DFT results

crystal & symmetry & case & functional & V/N [A^3/atom] & observed \\
\hline
ZnCu3O4 & Pm-3n & - & r2SCAN & 10.0 & - \\
Sc₂Ir₂Zn & #71 & - & r2SCAN & 17.6 & - \\
LaRhNiSnSb & #129 & - & BEEF-vdW & 21.3 & - \\
Nb₅Cu & #123 & - & HSE06 & 16.9 & - \\
NiAs-type aluminum arsenide & #194 & uniaxial strain ε = -2% along [0001] & OFR2 & 17.8 & unstrained AlAs (F-43m): volume 22.67 Å³/atom (diffraction) \\
Y2C3 & I-43d & -1% uniaxial strain along [110] & r2SCAN & 14.0 & - \\
NaSrSnNbO6 & F-43m & - & BEEF-vdW & 13.3 & - \\
Hf₃Se₄Te₂ & #12 & - & r2SCAN+D3(BJ) & 27.3 & - \\
CuAuSn & I4/mmm & - & r2SCAN+SOC & 18.0 & - \\
WRuCu & #107 & - & vdW-DF-cx & 13.7 & - \\
Ti3Si5Ge & C2 & -2.25% uniaxial strain along [100] & CHGNet 0.3.0 (machine-learned potential) & 14.4 & - \\
WMn₂AlB₄ & #47 & - & LDA & 8.8 & - \\
TaAg₈ & #139 & - & LDA & 16.3 & - \\
PtCu3Al6 & P3m1 & - & r2SCAN & 15.0 & - \\
monoclinic Cu₂SiS₃ & #9 & +3% (001) biaxial strain & HSE06 & 18.6 & - \\
Cd3Hg4SSe6 & Cm & - & PET-MAD-S 1.6 (machine-learned potential) & 28.8 & - \\
Ni₃CuO & #221 & - & PBEsol & 10.3 & - \\
C₁₈H₄I₄N₄S₄ & #2 & - & PET-OMat-S+D3(BJ) (machine-learned potential) & 15.5 & - \\
indium monoselenide & #139 & -2% (110) biaxial strain & PET-MAD-S 1.6 (machine-learned potential) & 24.2 & - \\
SrCaRuH6 & F-43m & - & SCAN & 11.2 & - \\
SnSi8C & R3m & - & r2SCAN & 19.4 & - \\
Mg₅HgSSe₅ & #146 & - & PBEsol & 25.9 & - \\
TaAu2 & P6/mmm & - & r2SCAN & 17.2 & - \\
Cu₄Sb₆N₁₂O & #217 & - & r2SCAN & 15.4 & - \\
TaNiB & #63 & - & PBEsol & 10.9 & - \\
CdI2-type silicon disulfide & - & - & r2SCAN+D3(BJ) & 18.0 & SiS2 (I-42d): volume 21.34 Å³/atom (diffraction) \\
SrAl₂ZrO₆ & #155 & - & r2SCAN & 10.2 & - \\
ordered Ba₀.₅Sr₀.₂₅Ca₀.₂₅S & #10 & - & SCAN+rVV10 & 28.7 & - \\
La₅Ag₂Sn & #140 & - & PBEsol & 29.4 & - \\
Ba₂SrSn₃O₉ & #65 & - & rigid-ion Morse (force field) & 13.8 & - \\
MoRu₂Co & #25 & - & SevenNet-l3i5 (machine-learned potential) & 13.6 & - \\
Mg2Sc6O & Fm-3m & at 6 GPa & PET-OMAD-S (machine-learned potential) & 18.6 & - \\